Calculated properties

[rVV10] MoW3Se8 (P-6m2): a-axis lattice constant = 3.353 Å, c lattice constant = 26.34 Å
[PBEsol] InGa3PAs3 (Pm), S substituting for As (next to 2 Ga and 2 In), 1 in 12 (remark: doubtful): substitutional energy = 0.04 eV
[LDA] Mg3ICl5 (P31m), sheet, 1 layer: ionization energy = 7.31 eV
[MACE-MPA-0 (machine-learned potential)] NiPd (10-11) (R-3m), 4.6-Å-thick slab: surface formation energy = 1.54 J/m²
[PBEsol0] SnSiGe2O8 (P-1) (remark: doubtful: it includes the strain energy of another functional's geometry): alloy formation enthalpy from the P21/c parent compounds SnGeO4 and SiGeO4 = -11.21 meV atom⁻¹
[MACE-MPA-0 (machine-learned potential)] lithium metatitanate (Li2TiO3) (C2/c): volume = 9.0 Å³ per atom
[HSE06@PBE] Na2BrF (P4/mmm): calculated largest spacing between adjacent energy levels near the Fermi level = 5.852 eV, calculated energy gap between occupied and unoccupied states = 5.852 eV
[PET-OMat-S+D3(BJ) (machine-learned potential)] Na2Se2S (Cmc21): vt (polycrystal) = 1.934 km s⁻¹, θD from elastic constants = 226.8 K
[PET-OMat-S (machine-learned potential)] PtTe (R-3m), P substituting for Te, under +1% of biaxial strain in the (0001) plane, 1 in 14: substitutional energy = 0.16 eV
[PBEsol] Cu2Ti, slab cut parallel to the (001) plane, thickness t ≈ 9 Å (ordered-cell indices), Si substitution at the outermost Cu sites: average nearest-neighbor distance = 2.532 Å, height difference Δz between the highest and lowest atoms = 6.888 Å, distance from a substituted site to the nearest host atom in the film = 2.528 Å
[PBE] B20 rhodium germanide (P213) (remark: doubtful: it includes the strain energy of another functional's geometry): enthalpy of formation = -0.32 eV per atom [lab value: RhGe (Pnma): formation enthalpy -113.8 kJ/mol (direct synthesis calorimetry)]
[LDA] Ga3AsPN (P21): CBM effective mass = 0.11 m_0